Computed values

Task: estimate the DFT (r2SCAN) result for SnSi$_2$O$_6$ (space group C222, No. 21).
Answer: theoretical minimum direct band gap 3.899 eV

Task: estimate the DFT (PBE) result for ordered Ge$_{0.375}$Si$_{0.625}$ (space group P3m1, No. 156) ((0001)-plane biaxial strain: -3%, cell clamped out of plane).
Answer: energy difference ΔE with respect to the unstrained lattice 26.98 meV per atom and average in-plane stress (tensile positive) -7.079 GPa

Task: estimate the DFT (r2SCAN) result for intermetallic Ni$_2$CuSn (space group P3m1, No. 156) (-3% (0001) biaxial strain).
Answer: density of states within about 0.4 eV of the Fermi energy 0.518 states/eV per atom, energy difference ΔE with respect to the unstrained lattice 25.32 meV per atom and average in-plane stress (tensile positive) -10.65 GPa

Task: estimate the DFT (r2SCAN) result for WBiI (space group P-6m2).
Answer: density of states within about 0.2 eV of the Fermi energy 0.927 states/eV per atom

Task: estimate the DFT (PBE) result for tetragonal KHF$_2$ (ε_[100] = -1.5%, uniaxial).
Answer: energy difference ΔE with respect to the unstrained lattice 0.500 meV per atom and longitudinal stress in uniaxial tension (+) or compression (−) -0.528 GPa

Q: What does DFT (r2SCAN) give for Ge$_3$C$_5$ (space group P$\bar{4}$3m, No. 215) (remark: doubtful: it includes the strain energy of another functional's geometry)?
A: The E$_{form}$ is 0.7 eV atom⁻¹.

Q: What does DFT (LDA) give for a sheet of ZrTiSn2Se8 (on the lattice of ZrTiSn2S8)?
A: The electron affinity (EA) is 5.2 eV.

Q: What does PBE0 give for ordered In$_{0.5}$Ga$_{0.5}$P (space group P3m1, No. 156) (-4.5% (0001) biaxial strain)?
A: The theoretical minimum direct band gap is 2.252 eV.
In the lab, unstrained In0.5Ga0.5P (alloy, F-43m) shows a band gap of 1.9 eV (295 K).

Task: estimate the TPSS result for Cd$_3$S$_2$Se (space group Cm, No. 8) (-1.5% (100) biaxial strain).
Answer: CBM effective mass 0.12 m0

Task: estimate the GW (G0W0 from PBE) result for ordered Sc$_{0.75}$Al$_{0.25}$N (space group Cmmm, No. 65).
Answer: theoretical minimum direct band gap 1.200 eV

Task: estimate the HSE06@PBE result for the zinc sulfide ZnS (space group P6$_3$mc, No. 186).
Answer: theoretical minimum direct band gap 3.320 eV
Measurements on ZnS (sphalerite, F-43m) find a band gap of 3.7 eV (0 K).

Q: What does revPBE give for ordered CuIn$_{0.75}$Ga$_{0.25}$O$_2$ (space group P2/m, No. 10) (remark: doubtful: it includes the strain energy of another functional's geometry)?
A: The E$_{form}$ is -1.0 eV atom⁻¹.